Simulation summary

In the lab, C9H6AuClN3PS3 (P-1) at ambient pressure shows a volume of 14.03 Å³/atom (100 K, diffraction). When C9H6AuClN3PS3 (space group #2) (6 GPa) is calculated with HSE06+D3, the cell volume per atom is 11 Å³/atom.
We ran BEEF-vdW on Sr2N2S (space group #15) and found that its near-Fermi-level density of states (DOS, window half-width ≈ 0.4 eV) is 0.609 states/eV per atom.
When Ir6NbTa (space group #187) (ε_biax = +4.5% in the (0001) plane) is calculated with SevenNet-0 (machine-learned potential), the strain energy per atom is 39.07 meV/atom and the direction-averaged in-plane stress σip (positive for tension) is 8.976 GPa.
We ran DFT-PBEsol on Bi2ScKO6 (space group #146) (R3 ordering, 25% unlike pairs) and found that its total energy minus that of the R3 configuration in which 100% of pairs are unlike is -25.55 meV/atom.